Calculated properties

tetragonal Ba2ZrTiO6 [#123]
functional: r²SCAN
volume: 13.8 Å^3/atom

C5Si9 [R3m]
functional: PBE
remark: doubtful: it includes the strain energy of another functional's geometry
enthalpy of formation: 0.12 eV per atom

monoclinic HfNiGeSi [#6]
functional: PBEsol
near-Fermi-level density of states (DOS, window half-width ≈ 0.2 eV): 0.521 states/eV per atom

chalcopyrite InGaP2, -1.5% biaxial strain in the (001) plane
functional: PBEsol
E_strain: 3.740 meV/atom
direction-averaged in-plane stress σ_ip (positive for tension): -1.749 GPa

cubic SrB6 [#221], -2.4% uniaxial strain along [110], other dimensions held
functional: PBEsol
remark: without LO-TO splitting
highest optical phonon frequency at Γ: 1269 cm-1

monoclinic GaAlNP [#6]
functional: PBE
near-Fermi-level density of states (DOS, window half-width ≈ 0.2 eV): 0.073 states/eV per atom

rock-salt HfN, at 1.5 GPa
functional: PBE
near-Fermi-level density of states (DOS, window half-width ≈ 0.2 eV): 0.308 states/eV per atom
mean Fermi speed: 10.77 10⁵ m/s
directionally averaged bare plasma frequency: 9.187 eV
direction-averaged resistivity scaling figure of merit (ρ_0λ): 6.587 10⁻¹⁶ Ω m²
observed: HfN (Fm-3m): plasma energy = 7.3 eV (film, 295 K, Drude-Lorentz fit to published optical spectra)

monoclinic Sb2AsPO10 [#5], +0.75% uniaxial strain along [001]
functional: PET-OMAD-S (machine-learned potential)
volume: 13.2 Å^3/atom

monoclinic CuZn2O3 [#8]
functional: SevenNet-0 (machine-learned potential)
volume: 12.2 Å^3/atom

PdMnSb [F-43m], on the lattice of NiMnSb
functional: PBEsol
near-Fermi-level density of states (DOS, window half-width ≈ 0.2 eV): 0.213 states/eV per atom
mean Fermi speed: 9.342 10⁵ m/s
spin polarisation in the vicinity of the Fermi level: 86.51 %
largest atomic spin magnetic moment: 3.663 Bohr magnetons
directionally averaged bare plasma frequency: 5.655 eV
direction-averaged resistivity scaling figure of merit (ρ_0λ): 15.33 10⁻¹⁶ Ω m²
observed: unstrained PdMnSb (half-Heusler, F-43m): ordered moment = 3.95 μB (for Mn, spin moment only, XMCD sum rules)

stibiocolumbite (SbNbO4)
functional: r²SCAN
lowest ω_opt(Γ) (< 0 if imaginary): 44.72 cm-1
mean high-frequency relative permittivity: 5.619
long-wavelength index of refraction (isotropic average): 2.370
observed: refractive index = 2.419 (stibiocolumbite, single crystal, at 589 nm, middle principal value)

monoclinic SnZnSi2O6 [#15]
functional: r²SCAN
remark: doubtful
electron effective mass: 1.17 m0

monoclinic Zn4SbB3O10 [#8]
functional: PBE
distance from boron to the closest atom in its first coordination shell: 1.374 Å
largest B–ligand distance in the first coordination shell: 1.398 Å

trigonal W3MoS7Se [#156]
functional: r2SCAN+D3(BJ)
a-axis lattice constant: 3.184 Å
lattice constant c: 24.93 Å
ρ: 7.213 g/cm³
mean nearest-neighbour (NN) spacing: 2.415 Å

tetragonal NaLaS2 [#141], started as Fdd2
functional: PBE+D3(BJ)
calculated min. direct gap: 2.291 eV

Pd3AgCu2Sn2 [Pm]
functional: WC
enthalpy of formation: -0.27 eV per atom